Computed values

cubic Co$_4$NbTi [F-43m], (111) in-plane biaxial strain of +2.4%
functional: PBEsol
total magnetic moment per atom: 0.23 μB per atom

orthorhombic PdFeB$_2$ [Amm2]
functional: PBE
total magnetic moment per atom: 0.36 μB per atom

In2MnSnTe4 [I-42m], +1.6% biaxial strain in the (001) plane
functional: rSCAN
total magnetic moment per atom: 0.00 μB per atom

Li5Ca2Eu2As5 [Cmcm]
functional: PBE+U
total magnetic moment per atom: 1.00 μB per atom

Cr2VAs2I2 [C2/m], +2.4% uniaxial strain along [001]
functional: PBEsol
total magnetic moment per atom: 1.27 μB per atom

monoclinic Ni$_2$Co$_2$RuFe [Pm], uniaxially strained by +2% along [010], zero transverse strain
functional: PBE
total magnetic moment per atom: 1.16 μB per atom

NaCl-type TbAs, uniaxially strained by +1% along [110], zero transverse strain
functional: PBEsol
total magnetic moment per atom: 2.99 μB per atom

rhodochrosite (MnCO3) [R-3c], +1% uniaxial strain along [11-20]
functional: PBE+U
total magnetic moment per atom: 0.00 μB per atom

hexagonal Pd$_3$Co [P-6m2], under 2 GPa pressure
functional: PBE
total magnetic moment per atom: 0.67 μB per atom
measured: Pd3Co (alloy, Fm-3m) at ambient pressure: saturation moment per atom 0.85 μB (magnetic induction)

monoclinic VTi$_2$HfS$_8$ [P2/m]
functional: LDA
total magnetic moment per atom: 0.05 μB per atom

monoclinic FeInZn$_3$O$_6$ [Cm]
functional: r2SCAN
total magnetic moment per atom: 0.00 μB per atom

monoclinic AgNi$_4$Co$_3$ [P2/m], same cell size and shape as Co$_3$Ni$_4$Cu
functional: optB88-vdW
total magnetic moment per atom: 0.88 μB per atom